Relaxed structures from a DFT study of Zn on Sr's site in SrTiO3 (Pm-3m)

They can include metastable forms and reference structures, such as a clean host or a free molecule. Learned potentials proposed many of the starting structures, and made any amorphous part.

A periodic cell (O36Sr11Ti12Zn), relaxed in r2SCAN with forces of up to 0.10 eV/Å left:
60
Lattice="3.9067 7.8133 3.9067 3.9067 3.9067 -7.8133 -3.9067 7.8133 -3.9067" pbc="T T T"
O 0.029 9.779 -9.628
Sr -0.01 11.697 -7.85
O 1.768 13.757 -7.857
O 1.781 6.043 -7.822
Sr 3.889 7.834 -7.829
O 2.099 9.657 -7.825
O 3.934 5.604 -6.254
O 5.72 7.796 -5.985
O 0.055 9.655 -6
O 1.858 11.717 -5.974
O 3.923 13.529 -6.018
Ti 1.934 9.79 -5.909
Ti 1.913 13.68 -5.87
Ti 5.81 13.728 -5.899
Ti 1.89 5.926 -5.814
Ti -1.986 9.737 -5.827
Ti 5.847 9.759 -5.801
O 3.952 9.943 -5.771
O 0.043 5.931 -5.723
O 2.158 7.805 -5.741
O 2.069 15.596 -5.743
O 6.153 11.708 -5.474
O 1.86 2.09 -3.914
O 2.147 5.729 -3.946
O -1.991 5.91 -3.915
Sr -0.033 7.816 -3.904
Sr 3.898 7.84 -3.854
O 5.916 9.506 -3.893
O -1.683 9.718 -3.933
O 1.874 9.868 -3.906
Sr 0.007 11.707 -3.924
Sr 3.853 11.732 -3.903
O 2.082 13.55 -3.907
Sr 3.873 15.644 -3.919
Zn 7.126 12.267 -3.836
O 5.836 11.7 -2.2
O 0.041 5.75 -2.068
O 1.873 7.807 -2.099
O 0.022 13.49 -2.084
O 1.946 15.614 -2.101
Ti -1.997 5.918 -2.017
O 3.926 9.682 -2.025
Ti -1.971 9.754 -2.008
Ti 1.946 9.76 -1.981
Ti 5.865 9.77 -1.972
Ti 1.939 5.846 -1.917
Ti 1.879 13.683 -1.94
O 0.041 2.049 -1.789
O 2.089 3.92 -1.85
O 3.924 5.97 -1.824
O -1.773 7.795 -1.848
O 0.013 9.867 -1.816
O 2.084 11.696 -1.829
O 1.881 6.039 0.027
Sr -0.022 7.807 -0.038
Sr 3.917 7.806 0.04
O 2.086 9.568 0.033
Sr -0.013 11.732 -0.021
Sr 3.892 11.713 0.006
O 1.904 11.693 1.805

A periodic cell (O36Sr11Ti12Zn, charge -2), relaxed in HSE06 with forces of up to 0.22 eV/Å left:
60
Lattice="3.9067 7.8133 3.9067 3.9067 3.9067 -7.8133 -3.9067 7.8133 -3.9067" pbc="T T T"
O 0.001 9.748 -9.737
O 1.915 5.899 -7.812
O 1.965 9.759 -7.814
Sr -0.012 11.716 -7.823
O 1.954 13.704 -7.811
Ti 1.964 5.845 -5.891
O 0.002 5.874 -5.86
O 1.946 7.82 -5.854
Ti -1.978 9.747 -5.853
O 0.009 9.783 -5.882
Ti 1.952 9.762 -5.875
O 3.9 9.77 -5.864
O 1.959 11.727 -5.883
Ti 1.958 13.683 -5.863
O 3.912 13.688 -5.876
O 3.906 5.889 -5.83
O 1.95 15.632 -5.838
O 1.947 1.968 -3.913
Sr 0.002 3.908 -3.91
O 1.953 5.873 -3.904
Sr -0.006 7.807 -3.923
Sr 3.907 7.814 -3.917
O 5.829 9.731 -3.911
O -1.9 9.793 -3.914
O 1.946 9.774 -3.91
Sr -0.002 11.72 -3.913
Sr 3.923 11.717 -3.91
O 1.973 13.657 -3.919
Sr 3.906 15.628 -3.91
O 0.008 1.996 -1.983
O 1.969 3.916 -1.965
Ti -1.965 5.849 -1.967
O 0.004 5.853 -1.962
Ti 1.943 5.853 -1.961
O 3.91 5.87 -1.951
O 1.937 7.821 -1.956
Ti -1.963 9.743 -1.968
O 3.903 9.749 -1.955
Ti 1.954 9.774 -1.954
Ti 5.873 9.779 -1.959
O 1.983 11.725 -1.965
O 0 13.638 -2.003
O 1.993 15.633 -2.004
O -1.905 7.824 -1.915
O 0.008 9.799 -1.943
O 5.814 11.725 -1.923
Ti 1.955 13.681 -1.941
Sr 0.002 3.896 -0.004
O 1.942 5.866 -0.014
Sr 0.002 7.796 -0.004
Sr 3.91 7.809 0.01
O 1.962 9.777 -0.003
Sr -0.003 11.713 -0.007
O 1.978 13.653 -0.01
Zn 0.003 15.614 -0.001
O 1.945 3.917 1.938
O 1.919 7.822 1.916
O 1.952 11.725 1.944
Ti 1.97 5.848 1.962
Ti 1.96 9.744 1.954
